First-principles data

HfWV2O8 [Cmm2] by PBEsol => E_form -2.6 eV atom⁻¹
orthorhombic Se₂Si, +0.5% biaxial strain parallel to (100) by LDA => directionally averaged hole effective mass (harmonic mean) 1.109 mₑ, energy relative to the unstrained structure 0.264 meV atom⁻¹, mean in-plane stress (negative in compression) 0.320 GPa
orthorhombic GeSe, -1.5% [001] uniaxial strain by rev-vdW-DF2 => volume per atom 23 Å3/atom; vs observed: unstrained GeSe (Pnma): volume = 22.91 Å³/atom (diffraction)
NbW [Pm-3m], at 12 GPa by PET-MAD-S 1.6 (machine-learned potential) => volume per atom 16 Å3/atom